Calculated properties

Crystal	Space group	experiment	Method	Volume [Å³ per atom]
KVO2(SeO3)	P21/c	-	r2SCAN meta-GGA	18.2
NaBaH3	Pnma	-	r2SCAN meta-GGA	16.2
Ba2CuO2Br	R-3m	volume = 25.94 Å³/atom (diffraction)	r2SCAN meta-GGA	26.1
TaNi2	I4/mmm	volume = 13.11 Å³/atom (diffraction)	DFT (PBE)	13.3